spin-polarised G₀W₀@r²SCAN (with PBEsol+U's spin-orbit coupling added) run on VS (P63/mmc), start: r²SCAN finished: E_g (r²SCAN+G₀W₀+SOC) = 1.59 eV, CBM spin splitting (G0W0+SOC, r²SCAN starting point) = 0.00 eV, position of the lowest empty d state relative to the CBM from r²SCAN-based G₀W₀ with spin-orbit coupling = 0.00 eV
r²SCAN+rVV10 run on Ni₂Cu₂Zn₃Ge (Pn-3m) finished: heat of formation = -0.14 eV atom⁻¹
r²SCAN run on WB3 (P63/mmc), (20-23) surface finished: WF = 5.77 eV
r²SCAN run on Mn₂Fe₇Si₃ (P2₁/m) finished: heat of formation = -0.19 eV atom⁻¹
r²SCAN run on ThCu₂P₂ (P-3m1) finished: mass per unit volume = 7.75 g/cc, energy relative to competing phases = 27 meV atom⁻¹, energy of cohesion = 4.98 eV atom⁻¹
r²SCAN run on Nb₁₆CuGe₄C₈Se₈ (R3m) finished: V/N = 16.3 Å³/atom
r²SCAN run on sillimanite (Al₂SiO₅) finished: magnetic moment per atom = 0.00 μB per atom
r²SCAN+rVV10 run on selenium dioxide (P4₁2₁2) finished: V/N = 13.9 Å³/atom; vs experiment: SeO2 (P42/mbc): volume 14.58 Å³/atom (139 K, diffraction)
optB86b-vdW run on Ga₆SbIO₁₄F₂ (P1) finished: V/N = 10.6 Å³/atom
HSE06 run on B₇AsO₁₂ (P3₁) finished: computed E_gap = 6.35 eV
the study of adsorption in the RPA (on RPBE's orbitals and structures) run on B2 ruthenium monosilicide, (110) surface plane, sites: 2 finished: RPA energy of H at the top site relative to its most stable non-top site = -0.16 eV
r²SCAN run on SrMgB2O5 (P21), (100) surface finished: E_surf = 0.78 J/m^2